The (001) surface of Ti3O4F [C2/m] (slab: large) was studied in RPBE, where its adsorption energy of H by RPBE equals -0.376 eV.
Within DFT (PBEsol), CaScBi [I4/mmm] is found to have a magnetic moment of 0.21 μB/atom.
TlKGeTe5 [I4/mcm] was studied in r2SCAN+rVV10, where its formation energy equals -0.39 eV/atom.
Within r2SCAN+rVV10, InZn2AgTe4 [I-4] is found to have a volume of 30.6 Å³/atom.
Within r2SCAN+rVV10, Zr5Te4 [I4/m] is found to have a formation energy of -0.98 eV/atom.
The (001) surface of Pa2Mo [I4/mmm] was studied in DFT (r2SCAN), where its work function equals 3.11 eV.
Within DFT (r2SCAN), LaCaN4 [P4/mmm] is found to have a formation energy of -0.79 eV/atom.
Within hybrid DFT (HSE06), Zr7Ca2O16 [R-3] is found to have a computed band gap of 5.49 eV.
Within a hybrid's calculation of manganese's light (HSE06 ΔSCF on r2SCAN+U's structure, scaled to measurement), ZnCa4O5 [R-3m] (ion: Mn2+, site: Ca) is found to have an energy of Mn²⁺'s emission of 1.771 eV.
Within DFT (r2SCAN), a neutral O monovacancy in ZrBaO3 [R-3] is found to have a change of the net moment by a vacancy of 0.00 μB.
Within DFT (r2SCAN), Pt6BaB4 [P-3m1] is found to have a formation energy of -0.50 eV/atom.
Mn3Mg2O8(10-13) surface [P63mc] was studied in DFT (r2SCAN) (remark: may be polar), where its surface energy equals 1.48 J/m2.
Experimentally, Mn4Si7 (P-4c2) has a density of 5.186 g/cm³ (tetragonal Mn4Si7 type). higher manganese silicide Mn4Si7 was studied in DFT (r2SCAN), where its density equals 5.39 g/cm³, its energy above competing phases equals 18 meV/atom and its cohesive energy equals 4.39 eV/atom.
Interstitial Ni in MgAl2GeN4 [I-42m] was studied in r2SCAN, against HSE06's band edges, where its defect's donor level, below the conduction-band bottom equals 2.48 eV and its defect's deepest level, from the nearer band edge equals 2.23 eV.
RuLu [Pm-3m] was studied in DFT (r2SCAN), where its bulk modulus equals 136 GPa.
Pt12Co4Si16H [Pm] (ISPIN = 1) was studied in DFT (r2SCAN), where its formation energy equals -0.59 eV/atom.
Within r2SCAN+rVV10, Cs2SiCl6 [Fm-3m] is found to have a bulk modulus of 16 GPa.
Within the study of a defect in HSE06 (with r2SCAN's lattice and size correction), a Cr dopant on a Ti site in Ti3HfO8 [P2/c] is found to have a defect's donor level by HSE06, below the conduction-band bottom of 3.28 eV, a defect's acceptor level by HSE06, above the valence-band top of 1.69 eV and a defect's deepest level by HSE06, from the nearer band edge of 1.69 eV.
Within DFT (r2SCAN), H at an interstitial site in TiAs [P63/mmc] is found to have a binding energy of one added H atom of -0.89 eV, a volume that one added H atom takes up of 2.2 Å³ and a change of the cell's net moment with one H atom added of 0.00 μB.
Within DFT (r2SCAN), Ga3Ni2Pr [Cmcm] is found to have a volume of 16.4 Å³/atom.
Al9Nb3Ti4(101) surface [P4/mmm] was studied in DFT (r2SCAN), where its adsorption energy of OH by r2SCAN equals -2.10 eV, its adsorption energy of Cl by r2SCAN equals -2.29 eV and its adsorption energy of Cl less that of OH by r2SCAN equals -0.196 eV.
Within DFT (r2SCAN), Zn2Pd8Sb [C2/m] is found to have a density of 11.01 g/cm³, an energy above competing phases of 26 meV/atom, a cohesive energy of 3.88 eV/atom and a states at Fermi level of 0.34 per eV per atom.
Within r2SCAN, for its lowest face, Fe2Sr3O5 [Immm] is found to have a surface energy of 0.71 J/m² and an ionisation energy of the face of 2.18 eV.
The (010) surface of wurtzite-stannite Cu2CdGeS4 [Pmn21] was studied in the study of adsorption in HSE06 (starting from r2SCAN's structures), where its adsorption energy of H by HSE06 equals 1.19 eV.
SrSn2O3 [Pcca] was studied in G0W0 with spin-orbit coupling, where its computed band gap equals 3.72 eV.
Within r2SCAN+D4, Li4F3(01-18) surface [R-3m] is found to have a work function of 2.06 eV.
Within DFT (r2SCAN), SnAu2Ag3 [Fddd] is found to have a density of 12.66 g/cm³, an energy above competing phases of 49 meV/atom, a cohesive energy of 3.15 eV/atom and a states at Fermi level of 0.26 per eV per atom.
Within the study of a defect (r2SCAN+rVV10, against HSE06's band edges), Bi on Se's site in ScInSe2 [R-3m] is found to have a defect's formation energy in mid-gap, under the growth that favours it of 0.78 eV.
A neutral Al monovacancy in Al2PtSc [Cmcm] (aluminum-rich environment) was studied in DFT (r2SCAN), where its formation energy equals 2.71 eV.
Within DFT (r2SCAN), CoN [F-43m] (no spin) is found to have a formation energy of 0.14 eV/atom.
Within DFT (r2SCAN), SnTi11La24O60 [Pm] is found to have a magnetic moment of 0.00 μB/atom.
Within DFT (r2SCAN), epsilon-Ni3N(11-22) surface (ISPIN = 1) is found to have a surface energy of 1.84 J/m2.